CdPb₃S₄ (space group Pmmm, No. 47) by rSCAN (remark: doubtful: it includes the strain energy of another functional's geometry) -> E_f -0.67 eV per atom
Ba₃O₉Sn₂Zr (space group Cmmm, No. 65), -2.25% biaxial strain in the (001) plane by GGA-PBE -> a 5.800 Å, unit-cell parameter b 17.40 Å, c lattice constant 4.280 Å, mass density 6.801 g/cm3, average nearest-neighbor distance ⟨d_NN⟩ 2.232 Å, minimum first-shell distance around Ba 2.876 Å
Pt₂Se₄Te₂V (space group C2/m, No. 12) by GGA-PBE -> total magnetic moment per atom 0.18 Bohr magnetons per atom
Ti2HfCN2 (space group I4/mmm), -4.5% uniaxial strain along [001] by r²SCAN+D3(BJ) -> DOS within ~0.2 eV of E_F 0.329 states/eV per atom, strain-induced change in total energy 46.87 meV atom⁻¹, σ_uniaxial (tensile > 0) -34.64 GPa
CoAu2Cu (space group C2/m), at 6 GPa by GGA-PBEsol -> total magnetic moment per atom 0.42 Bohr magnetons per atom
O₄SiSn (space group P6₃, No. 173) by GGA-PBE -> CBM effective mass 0.58 m_e
Ag₄InY (space group F-43m, No. 216), -1.5% biaxial strain in the (001) plane by DFT-LDA (remark: doubtful) -> DOS within ~0.2 eV of E_F 0.087 states/eV per atom
Cr3Ag4CdO8 (space group R-3m) by PBE+U -> a 6.243 Å, c lattice constant 17.37 Å
C1b MnNiSb by GGA-PBE -> total magnetic moment per atom 1.33 Bohr magnetons per atom; vs expt.: saturation moment per atom 1.33 μB (C1_b half-Heusler)
Ruddlesden–Popper K₂La₂O₁₀Ti₃, +1.6% biaxial strain in the (110) plane, other dimensions held by GGA-PBE -> computed energy band gap 2.03 eV; vs expt.: K2La2O10Ti3 (Ruddlesden-Popper, I4/mmm): band gap 3.6 eV (undoped)
B2 AlNi (space group Pm-3m), +3% biaxial strain in the (111) plane by GGA-PBE -> atomic volume 12.7 Å3/atom; vs expt.: unstrained AlNi (Pm-3m): volume 11.96 Å³/atom (diffraction)
C₂NbTa (space group P4/mmm, No. 123) by PET-OMat-S (machine-learned potential) -> elastic stiffness c44 130.0 GPa
Hf₃NbO₈ (space group P-4m2, No. 115) by DFT-LDA (remark: doubtful) -> DOS within ~0.4 eV of E_F 0.259 states/eV per atom
Fe₂MnNi₅Pd₄ (space group Pmmm, No. 47) by PET-OMat-S (machine-learned potential) -> compression modulus 166 GPa
MgS₅Zn₄ (space group I-4m2, No. 119) by GGA-PBE -> atomic volume 20.7 Å3/atom
HgSeTe₂Zn₂ (space group P3m1, No. 156), at 6 GPa by Stillinger-Weber (force field) -> atomic volume 25.7 Å3/atom
MgO₈W₂Zn (space group P2, No. 3), +2.4% uniaxial strain along [001], other dimensions held by HSE06@PBE -> computed energy band gap 4.93 eV
CaLiN (space group Pnma, No. 62), -1% biaxial strain in the (001) plane by GGA-PBEsol (remark: without LO-TO splitting) -> top zone-centre optical mode 645 cm⁻¹
AlGaInP₃ (space group Cm, No. 8) by GGA-PBE -> hole effective mass (harmonic mean over directions) 0.248 m_e, Hill shear modulus 42.04 GPa, Young's modulus E in the Hill approximation 105.7 GPa, Poisson's ratio (Voigt–Reuss–Hill average) 0.257, theoretical Vickers hardness (H_v, empirical model) 6.348 GPa
Fe₆Ga₄Li (space group R-3m, No. 166) by WC -> DOS within ~0.4 eV of E_F 0.572 states/eV per atom, spin polarization near the Fermi level -36.39 %, maximum atom-resolved spin moment 2.027 Bohr magnetons
CHfNZr (space group R3m, No. 160) by r²SCAN -> DOS within ~0.2 eV of E_F 0.225 states/eV per atom, mean Fermi velocity ⟨v_F⟩ 8.969 10⁵ m/s
N₈PbSi₅ (space group Pm, No. 6) by GGA-PBEsol -> computed energy band gap 1.70 eV
CoFe₃Ni₈ (space group P2/m, No. 10), +0.75% uniaxial strain along [001] by GGA-PBE -> total magnetic moment per atom 1.27 Bohr magnetons per atom
SrMn2O4 (space group C2/c), +1% uniaxial strain along [100] by GGA-PBE (remark: doubtful) -> hole effective mass (harmonic mean over directions) 2.335 m_e
Ge2ZrTiO6 (space group P4/mmm), at 8 GPa by GGA-PBE -> atomic volume 12.4 Å3/atom
rocksalt strontium selenide (space group Fm-3m, No. 225) by GLLB-SC -> computed energy band gap 4.29 eV; vs expt.: band gap 3.81 eV (NaCl structure, 2 K, indirect, X-Gamma)
GeSeSr₃ (space group P3m1, No. 156) by r²SCAN -> CBM effective mass 0.21 m_e
Ti3C2Ge (space group P63/mmc) by DFT-LDA -> DOS within ~0.4 eV of E_F 0.296 states/eV per atom
hafnium silicate (space group Cmmm, No. 65), -3% biaxial strain in the (001) plane, other dimensions held by r²SCAN+rVV10 -> computed minimum direct band gap 2.617 eV
Hg₂Pr (space group P6/mmm, No. 191) by SCAN (remark: not the ground state; doubtful: it relaxed to a cell whose proportions differ from the given one's by over 8%) -> computed energy band gap 0.00 eV
MgO₃Zn₂ (space group R3, No. 146), +0.8% biaxial strain in the (0001) plane by GGA-PBEsol -> computed minimum direct band gap 1.425 eV; vs expt.: MgO3Zn2 (alloy, P63mc): band gap 3.99 eV (film, optical transmission)
CN₂Zr₃ (space group Immm, No. 71) by PET-OMat-S (machine-learned potential) (remark: without LO-TO splitting) -> top zone-centre optical mode 565 cm⁻¹